Within HSE06@PBE, Ga3AlPAs3 (space group Amm2) (-1.6% [010] uniaxial strain) is found to have a calculated energy band gap of 1.40 eV.
Within DFT-LDA, hP12-tungsten diboride is found to have a calculated energy band gap of 0.00 eV. Measurements on it find a band gap of 0 eV (metallic, no gap).
Pd2Ni2PtSi3 (space group Pm) (at the lattice parameters of Pd2Ni2GeSi3) was studied in DFT (PBE), where its calculated energy band gap equals 0.00 eV.
Cd3AlGaSnO8 (space group Cm) (+2% biaxial strain parallel to (010), zero out-of-plane strain) was studied in SCAN, where its calculated energy band gap equals 0.81 eV.
ZnSe (zinc monoselenide) (space group P42/mnm) was studied in revPBE, where its calculated energy band gap equals 1.62 eV. Experiment gives ZnSe (zincblende, F-43m) a band gap of 2.7 eV (298 K).
tetragonal PbTiO3 (space group P4mm) (+1.5% biaxial strain in the (001) plane) was studied in revTPSS, where its calculated energy band gap equals 1.69 eV.
Within r2SCAN+D4, wurtzite gallium monophosphide (+2.4% [11-20] uniaxial strain) is found to have a calculated energy band gap of 1.37 eV. Experimentally, GaP (wurtzite, P63mc) has a band gap of 2.13 eV (nanostructure, 4 K).
TaNbMo4P6 (space group Cm) (-3% isotropic strain within the (100) plane) was studied in DFT (PBEsol), where its calculated energy band gap equals 0.00 eV.
Within optB88-vdW, WMoSe2Te2 (space group P3m1) (-1.5% isotropic strain within the (0001) plane) (remark: doubtful: the k-points may have missed a band edge, or a crossing of bands) is found to have a calculated energy band gap of 0.80 eV.
Within PW91, Ge5SiN8 (space group R-3m) (-3% isotropic strain within the (0001) plane) is found to have a calculated energy band gap of 2.13 eV.
In4Br7 (space group R-3m) was studied in optB86b-vdW, where its calculated energy band gap equals 2.19 eV.
Within DFT (r2SCAN), GaAl7As8 (space group P-4m2) is found to have a calculated energy band gap of 1.80 eV.